{"compound": "Ba2HfSnO6", "space_group": "Fm-3m", "method": "PBEsol", "density [g/cm³]": 7.83}
{"compound": "LiAl(CN2)2", "space_group": "I-42d", "method": "r²SCAN+D4", "lowest optical vibration [cm⁻¹]": 39, "highest vibration at Γ, with the longitudinal shift [cm⁻¹]": 2322, "total width of the hyperbolic ranges [cm⁻¹]": 347, "lowest polar vibration [cm⁻¹]": 216}
{"compound": "LiAlH4", "space_group": "I-4", "method": "r²SCAN", "net magnetic moment [μB/atom]": 0.00}
{"compound": "MgAl2S4", "space_group": "R-3m", "method": "r²SCAN", "volume [Å³/atom]": 21.1, "expt.": "MgAl2S4 (Pnma): volume 19.10 Å³/atom (diffraction)"}
{"compound": "Be10P2Se7", "space_group": "P42/nmc", "method": "r²SCAN+rVV10", "net magnetic moment [μB/atom]": 0.00}
{"compound": "Cu2Ge2SiAs4", "space_group": "I-4m2", "method": "r²SCAN", "formation energy [eV/atom]": -0.02}
{"compound": "LaSI", "space_group": "Pmmn", "method": "r²SCAN+D4", "lowest optical vibration at Γ [cm⁻¹]": 21, "highest vibration at Γ, with the longitudinal shift [cm⁻¹]": 314, "least principal static permittivity": 5.47}
{"compound": "HfReSi", "space_group": "P-62m", "method": "r²SCAN", "width of the hyperbolic range of photon energy [eV]": 0.00, "chroma C*": 2, "lightness L*": 77, "redness a*": -1, "yellowness b*": -1, "least plasma energy over polarisations [eV]": 1.77}
{"compound": "PdSiSe", "space_group": "P213", "method": "r²SCAN+rVV10", "remark": "without LO-TO splitting", "highest zone-center phonon frequency [cm-1]": 355}
{"compound": "Tl2GeI4", "space_group": "P21212", "method": "HSE06 with spin-orbit coupling", "computed band gap [eV]": 2.46}
{"compound": "BaZn2P2", "space_group": "I4/mmm", "method": "r²SCAN+rVV10", "computed band gap [eV]": 0.07}
{"compound": "ZrVO3(PO4)", "space_group": "P-3", "method": "r²SCAN, of the electrons alone, at long wavelengths", "refractive index": 1.772, "birefringence": 0.002}